DFT results

At the HSE06@PBE level, a sheet of 1T-HfSe2 [P-3m1] (5 layers) shows a theoretical direct band gap of 2.322 eV. Experimentally, bulk HfSe2 (1T, P-3m1) has a smallest direct gap of 2.02 eV (reflectivity). According to rev-vdW-DF2, a sheet of Sc2Se2Te [R-3m] (1 layer) has an electron affinity χ of 4.76 eV.